First-principles data

We ran PBEsol on Hf2ZrTiO8 (P2, #3) (+1% biaxial strain in the (001) plane) and found that its strain energy per atom is 2.142 meV per atom and its mean in-plane stress σ∥ (positive = tensile) is 2.776 GPa. We ran PET-OMat-S (machine-learned potential) on CaLa2FeO6 (R-3, #148) (+0.5% uniaxial strain along [0001]) and found that its cell volume per atom is 13.4 A^3/atom. When Fe2RhCoAl4 (P4/mmm, #123) is calculated with LDA (remark: doubtful), the electronic DOS in a window of about ±0.2 eV centered on the Fermi energy is 0.721 states/eV per atom. When NaLiFe2F6 (Amm2) is calculated with PBEsol, the maximum atom-resolved spin moment is 3.417 Bohr magnetons. When rock-salt PbTe (Fm-3m) is calculated with LDA, the cell volume per atom is 32.1 A^3/atom. In experiments on it, the volume is 33.36 Å³/atom (120 K, diffraction). We ran r2SCAN+rVV10 on GeC (P-6m2) and found that its mean Fermi velocity ⟨vF⟩ is 10.42 10⁵ m/s. We ran PBE on FeNi3B3 (Cc, #9) (-0.8% biaxial strain in the (001) plane) and found that its longest Fe–neighbour distance in the first coordination sphere is 2.143 Å and its out-of-plane strain normal to (001) is 0.734 %. When TlO4Cl (F-43m, #216) (+3% biaxial strain in the (001) plane) is calculated with PBE, the crystallographic density Dx is 4.117 g/cm3, the mean nearest-neighbour distance is 1.757 Å, the minimum first-shell distance around O is 1.473 Å, the longest O–neighbour distance in the first coordination sphere is 1.473 Å and the out-of-plane strain normal to (001) is -2.757 %. In experiments on unstrained TlO4Cl (orthorhombic, Pnma), the density is 4.89 g/cm³.